According to hybrid DFT (HSE06), MgPt3Ga3(10-11) surface (R-3, No. 148) (11.0 Å film) has a computed band gap of 0.0 eV. According to DFT-PBEsol, the (100) surface of Ag8Sb (I4/mmm) (13.0 Å film) has a surface energy of 1.1 J/m². According to HSE12s, a 2D form of Ta2AgF12 (P-1, No. 2) (1 layer) has a density of states within about 0.2 eV of the Fermi level of 0.375 states/eV per atom. At the hybrid DFT (HSE06) level, a neutral missing oxygen atom (v_O) (site 2 of 3) in Ruddlesden-Popper Sr3Mn2O7 (48-atom cell) (remark: not the ground state) shows a computed widest gap near the Fermi level of 0.335 eV, a computed gap between filled and empty levels of 0.000 eV, a net spin moment of the cell of 26 μB and a largest spin moment on one atom of 3.467 μB. At the hybrid DFT (HSE06) level, the (100) surface of MnBiS2Br (C2/m) (18.7 Å film) (remark: not the ground state) shows a mean distance to the nearest neighbour of 2.568 Å, a distance between the film's outermost nuclei of 17.54 Å and a shortest distance between two atoms of 2.468 Å. In the lab, HZn2BO4 (P21) shows a band gap of 5.33 eV (powder, 295 K, diffuse reflectance). According to r²SCAN+rVV10, HZn2BO4 (P2_1, No. 4) (remark: doubtful: it relaxed to a cell whose proportions differ from the given one's by over 8%) has a computed widest gap near the Fermi level of 3.564 eV and a computed gap between filled and empty levels of 3.564 eV. According to hybrid DFT (HSE06), Sc3TeSe(010) surface (P2_1/m, No. 11) (7.8 Å film) has a computed band gap of 0.0 eV. At the hybrid DFT (HSE06) level, MgGa2Se4 (P-42m, No. 111) shows an elastic constant C44 of 24.81 GPa, a Poisson's ratio (Hill average) of 0.266, a longitudinal speed of sound in a polycrystal of 3.949 km/s, a transverse speed of sound in a polycrystal of 2.229 km/s and an elastic Debye temperature of 251.0 K. According to hybrid DFT (HSE06), a (010) film of Ir2Pt (about 12 Å thick, with Rh for the outermost Ir) has a computed band gap of 0.0 eV. According to DFT-PBEsol, an aluminum-on-silicon substitution (Al_Si) (9-fold site) in Zr5Si3 (Fmmm, No. 69) (1 in 12) has a substitution energy of 1.6 eV. At the HISS+SOC level, a (001) slab of Sr2NF (about 13 Å thick) shows a computed smallest direct gap of 1.927 eV. According to HISS, TaTi2Sn2Se10 (P3m1, No. 156) has a density of states within about 0.4 eV of the Fermi level of 0.202 states/eV per atom. According to hybrid DFT (HSE06), Fe substituting for Mn in YbMnSb2 (P4/nmm) (1 in 8) (remark: 4f levels left out) has a computed gap between filled and empty levels of 0.000 eV. According to mBEEF, LaSc2Ni(110) surface (P4/mmm, No. 123) (11.4 Å film) (remark: doubtful: it includes the strain energy of another functional's geometry) has a surface energy of 1.0 J/m². At the DFT-PBEsol level, Mn5Si (P-62m, No. 189) shows a density of states within about 0.4 eV of the Fermi level of 1.104 states/eV per atom. According to r²SCAN+rVV10, Hf3Rh2PdGaAl2 (Cm, No. 8) has a density of states within about 0.4 eV of the Fermi level of 0.429 states/eV per atom. According to DFT (r2SCAN), a neutral Ag-on-In antisite in Y3PtAuAgIn3 (P3) (27-atom cell) has a mean outward shift of the defect site's first shell of neighbours of 0.009 Å and a largest shift of a host atom of 0.087 Å. At the DFT-PBEsol level, LaScNi2Sn2(10-10) surface (P-3m1, No. 164) (15.3 Å film) shows a work function of 4.6 eV. Experiment gives InSb (sphalerite, F-43m) a band gap of 0.18 eV (at Γ). At the DFT-PBEsol level, InSb (P42/mnm) shows a computed band gap of 0.0 eV. According to DFT (r2SCAN), a lead-on-tin substitution (Pb_Sn) (site 2 of 3) in CaNb6Sn6 (P6/mmm, No. 191) (1 in 18) has a substitution energy of 0.5 eV. According to DSH, Mg2CdZn5O8 (R3m) has a computed widest gap near the Fermi level of 2.787 eV and a computed gap between filled and empty levels of 2.787 eV. According to hybrid DFT (HSE06), a neutral missing oxygen atom (v_O) (site 3 of 3) in ordered Sr0.5Ca0.5Al2O4 (Imm2, No. 44) (42-atom cell, from the pure elements) has a formation energy of 6.3 eV. At the GW (G0W0 from PBEsol) level, ordered Ga0.5Al0.25In0.25Se0.5S0.5 (Cm, No. 8) shows a computed band gap of 1.8 eV. According to TM, a (110) slab of W2IrRh (about 8 Å thick, with Cu for the outermost Rh) has a density of states within about 0.2 eV of the Fermi level of 0.826 states/eV per atom.